At the SevenNet-0 (machine-learned potential) level, Ba2MnReSb4 (I-4m2) (-0.75% [110] uniaxial strain) shows a volume of 30.0 Å³ per atom. According to PBEsol, GeNa2S4Sr (I-42m) (-3% [001] uniaxial strain) has a theoretical band gap of 2.50 eV. In the lab, unstrained GeNa2S4Sr (R3c) shows a band gap of 3.8 eV (powder, optical absorption edge). At the HSE03 level, Sb2Mn2O7 (Fd-3m) (remark: not the ground state) shows a largest spin moment on one atom of 2.645 μB. According to PBEsol, NbO4V (I-4m2) ((001) biaxial strain, ε = +0.5%) has a strain normal to the (001) plane of -0.963 %.